{"compound": "Hg2CdMgSe4", "space_group": "Pmm2", "method": "r²SCAN", "lattice parameter a [Å]": 4.340, "b-axis length [Å]": 8.669, "c-axis lattice parameter [Å]": 6.073}
{"compound": "hcp Ag", "space_group": "P63/mmc", "method": "EAM (force field)", "mean atomic volume [A^3/atom]": 17.1, "lab value": "volume 17.81 Å³/atom (diffraction)"}